Simulation summary

Task: estimate the DFT (r2SCAN) result for monoclinic Ba6Sn2N [No. 14].
Answer: electron effective mass me* at 7° from the (001) normal 0.20 m_0, effective electron mass in the b direction 0.46 m_0 and electron m* at 7° relative to the a axis 0.59 m_0

Q: What does DFT (r2SCAN) give for monoclinic lanthanum fluoride molybdate [No. 12]?
A: The number of 5d electrons per lanthanum atom in filled states is 1.0, the occupied La 5d band center relative to the valence band maximum is -2.46 eV, the number of 4f electrons per lanthanum atom in filled states is 0.2, the occupied La 4f band center relative to the valence band maximum is -1.53 eV, the number of 4d electrons per molybdenum atom in filled states is 3.4 and the occupied Mo 4d band center relative to the valence band maximum is -3.35 eV.

Q: What does DFT (r2SCAN) give for monoclinic Sr3Th2NpN6 [No. 12]?
A: The V/N is 17.8 A^3/atom.

Q: What does r²SCAN+U give for cebaite-(Ce) (Ba3Ce2(CO3)5F2)?
A: The Bader partial charge averaged over Ba sites is 1.70 e, the Bader partial charge averaged over Ce sites is 2.29 e, the Bader partial charge averaged over C sites is 2.35 e, the Bader partial charge averaged over O sites is -1.32 e and the Bader partial charge averaged over F sites is -0.83 e.

Task: estimate the r²SCAN+rVV10 result for monoclinic C6H10O5 [No. 5].
Answer: bulk modulus K 16 GPa

Task: estimate the r²SCAN+rVV10 result for tetragonal BaGa2Te4 [No. 97].
Answer: electron effective mass m* 0.25 m_0

Task: estimate the r²SCAN+U result for orthorhombic rubidium manganate [No. 62].
Answer: mean Mn spin magnetic moment including the spin polarization it induces 1 μB

Q: What does DFT (r2SCAN) give for BiGaO3 [Pcca]?
A: The bulk modulus K is 94 GPa.

Task: estimate the r²SCAN+rVV10 result for Li3Ce3USe8 [R-3m].
Answer: fully spin-polarised energy range at the top of the valence band 1.37 eV and fully spin-polarised energy range at the bottom of the conduction band 0.67 eV

Q: What does r²SCAN shifted to the HSE06 gap give for monoclinic K2Np3VO12 [No. 12]?
A: The refractive index in the long-wavelength limit is 2.06, the optical dielectric constant is 4.25, the RI at 589 nm is 2.15, the Δn(λ → ∞) is 0.056, the birefringence value (Δn) at λ = 589 nm is 0.065 and the photon energy hν at the 1 per micron onset of direct absorption is 2.73 eV.

Q: What does r²SCAN+rVV10 give for triclinic C14H18Ag2I4N2 [No. 2]?
A: The closest C–H contact distance is 1.08 Å, the closest C–N contact distance is 1.35 Å and the closest Ag–I contact distance is 2.85 Å.

Q: What does DFT (r2SCAN) give for rhombohedral Au3InSn3 [No. 148]?
A: The number of 5s electrons per tin atom in filled states is 1.7, the EF-referenced center of mass of the occupied Sn 5s partial DOS is -6.95 eV, the number of 5p electrons per tin atom in filled states is 2.5 and the EF-referenced center of mass of the occupied Sn 5p partial DOS is -3.40 eV.

Q: What does DFT (r2SCAN) give for tetragonal Mg3NbIr4 [No. 123]?
A: The C11 is 343 GPa, the C12 is 94.5 GPa, the C13 is 135 GPa, the C33 is 280 GPa, the C44 is 108 GPa and the C66 is 85.1 GPa.

Task: estimate the DFT (r2SCAN) result for orthorhombic YSc2CuAl3Ge2 [No. 38].
Answer: closest Cu–Al contact distance 2.51 Å, closest Al–Ge contact distance 2.61 Å, closest Sc–Cu contact distance 2.70 Å and closest Y–Cu contact distance 2.84 Å

Q: What does DFT (r2SCAN) give for MnCoGa2 [P4/mmm]?
A: The closest Co–Ga contact distance is 2.47 Å and the closest Mn–Ga contact distance is 2.67 Å.

Task: estimate the r²SCAN+rVV10 result for monoclinic C14H14BrNO5 [No. 4].
Answer: theoretical Eg (direct) 1.99 eV

Q: What does DFT (r2SCAN) give for tetragonal HfPt2Cu [No. 139] (remark: metallic, and in good metals electrons carry most of the heat)?
A: The κel at room temperature from the Wiedemann–Franz relation is 77 W/mK, the B/G is 2.60, the longitudinal speed of sound is 4.39 km s⁻¹, the transverse acoustic velocity is 2.21 km s⁻¹, the mean sound velocity vm is 2.48 km s⁻¹, the Debye temperature is 297 K and the minimum phonon thermal conductivity is 0.79 W/mK.

Task: estimate the DFT (r2SCAN) result for tetragonal ScCr2Ga4 [No. 139].
Answer: enthalpy of formation -0.31 eV per atom

Q: What does r²SCAN+U give for tetragonal Ag4CuF6 [No. 128]?
A: The V/N is 13.7 A^3/atom.

Task: estimate the DFT (r2SCAN) result for NaCaAsO4 [Pnma].
Answer: me*[001] 0.48 m_0, electron mass parallel to the a-axis 0.50 m_0 and effective electron mass in the b direction 0.53 m_0

Q: What does r²SCAN+rVV10 give for monoclinic Na3LaI6 [No. 5]?
A: The closest La–I contact distance is 3.17 Å and the closest Na–I contact distance is 3.17 Å.

Task: estimate the DFT (r2SCAN) result for orthorhombic Sc2Mg3Co2 [No. 65].
Answer: largest sphere-integrated spin magnetisation 1.30 μB

Q: What does r²SCAN+rVV10 give for In7Te10 [R32]?
A: The conduction-band density-of-states effective mass is 1.3 m_0, the effective DOS Nc (T = 300 K) is 3.5e+19 cm^-3, the E_CB2 − E_CB1 is 0.02 eV, the effective mass of holes is 2.7 m_0, the mh* (DOS) is 5.5 m_0 and the Nv at room temperature is 3.2e+20 cm^-3.

Q: What does DFT (r2SCAN) give for YZrP [I4/mmm]?
A: The V/N is 20.9 A^3/atom.

Q: What does r²SCAN+rVV10 give for triclinic C16H12Cl2CuN2O6 [No. 2]?
A: The enthalpy of formation is -0.15 eV per atom.

Q: What does DFT (r2SCAN) give for orthorhombic Ta2Ge [No. 62]?
A: The ε2^inter(0.5 eV) is 64, the ε2^inter(0.75 eV) is 46, the ε2^inter(1 eV) is 39, the ε2^inter(1.25 eV) is 33, the ε2^inter(1.5 eV) is 28 and the ε2^inter(2 eV) is 24.

Q: What does DFT (r2SCAN) give for tetragonal W2Fe [No. 140]?
A: The density of states at the Fermi energy including spin-orbit interaction is 0.66 per eV per atom and the E_coh with spin-orbit coupling is 6.34 eV per atom.

Task: estimate the r²SCAN+U result for rhombohedral bismuth chromite [No. 160].
Answer: theoretical energy gap 2.29 eV
As measured, BiCrO3 (monoclinic distorted perovskite, C2/c) has a band gap of 1.4 eV (powder, soft X-ray emission and absorption).

Q: What does r²SCAN+rVV10 give for monoclinic Ca4PI5 [No. 12]?
A: The C44 is 15.5 GPa, the C55 is 11.6 GPa, the C66 is 14.7 GPa, the C15 is 1.9 GPa, the C25 is -1.8 GPa and the C35 is -3.0 GPa.

Q: What does DFT (r2SCAN) give for cubic MgTiRh2 [No. 225]?
A: The enthalpy of formation is -0.83 eV per atom.

Q: What does DFT (r2SCAN) give for triclinic Na2SbO(OH)5 [No. 2]?
A: The number of 1s electrons per hydrogen atom in filled states is 0.3 and the occupied H 1s band center relative to the valence band maximum is -5.53 eV.

Task: estimate the hybrid DFT (HSE06) result for GdCu2O4 [I41/a].
Answer: theoretical energy gap 1.85 eV